Calculated properties

- Cs3Cd2Cl7 in I4/mmm: r²SCAN+rVV10 mass density 3.90 g/cm³, decomposition energy (negative if stable) -1 meV per atom, cohesive energy E$_c$ 3.13 eV per atom
- α-dilanthanum trisulfide: r²SCAN+rVV10 vdW-corrected r2SCAN phonon thermal conductivity κ$_{ph}$ in the direction of poorest heat conduction at 300 K 2.01 W/(m K), r2SCAN BTE coherent share of κ$_{lat}$ at 300 K 7 %, average frequency-normalised phonon broadening at 300 K from r2SCAN including dispersion interactions 1.8 %, κ$_{lat}$ anisotropy (most conductive over least conductive direction) at T = 300 K in r2SCAN with a dispersion correction 1.9, thermal-conductivity-weighted median phonon mean free path at 300 K from r2SCAN BTE calculations 21.2 nm, lattice contribution to the thermal conductivity at 300 K (directional average, single isotope per element, r2SCAN + BTE) 2.82 W/(m K)
- BBaFO$_3$Zn in P-6: HSE06 hybrid DFT calculated E$_{gap}$ 5.47 eV; vs measured: optical gap 5.56 eV (UV cut-off)
- CrB-type strontium monosilicide: r²SCAN, from the Fermi surface mean plasma frequency 2.27 eV
- delafossite AgScO2 in R-3m: HSE06, of the electrons alone, at long wavelengths double refraction 0.085, refractive index (RI) 2.188
- BeBr$_2$ClK in C2/m: HSE06 hybrid DFT calculated E$_g$ (direct) 5.85 eV
- ThVB4 in Pbam: r2SCAN meta-GGA mean atomic volume 11.0 Å3/atom
- NaPb$_2$Sn in P4/mmm: DFT (PBE) net magnetization 0.00 μB per atom